We ran r2SCAN-L on HgCd5Se4Te2 (space group No. 156) (remark: doubtful: the gap is so narrow that the bands may be crossed or inverted) and found that its computed E_gap is 0.06 eV.
We ran PET-OMat-S (machine-learned potential) on V3Ta2TiC3 (space group No. 156) and found that its single-crystal elastic constant C44 is 55.89 GPa, its ν_VRH is 0.327, its longitudinal sound velocity vl (polycrystalline) is 5.901 km/s, its transverse acoustic velocity vT in polycrystalline form is 2.990 km/s and its Debye temperature from elastic constants is 432.1 K.
We ran PET-OMat-S (machine-learned potential) on hollandite titanium dioxide (space group No. 87) and found that its mean phonon thermal conductivity κph at a temperature of 300 K is 4.443 W/m-K, its lattice thermal conductivity perpendicular to the c axis at 300 K is 3.300 W/m-K, its κL along the c axis at 300 K is 6.728 W/m-K and its orientation-averaged phonon thermal conductivity at 300 K for isotopically pure material is 4.451 W/m-K. Experimentally, TiO2 (P42/mnm) has a thermal conductivity of 9.3 W/(m K) (along c, 295 K, time-domain thermoreflectance). Experimentally, TiO2 (rutile, P42/mnm) has a thermal conductivity of 8.9 W/(m K) (298 K, average of literature measurements, mostly 20-35 C) and a thermal conductivity of 8.79 W/(m K) (single crystal, in the basal plane, 291 K).
We ran r2SCAN+D4 on ZnHgCa2S4 (space group No. 160) and found that its relative permittivity εr (electronic contribution, averaged over directions) is 4.963 and its n_avg (long-wavelength limit, mean over directions) is 2.228.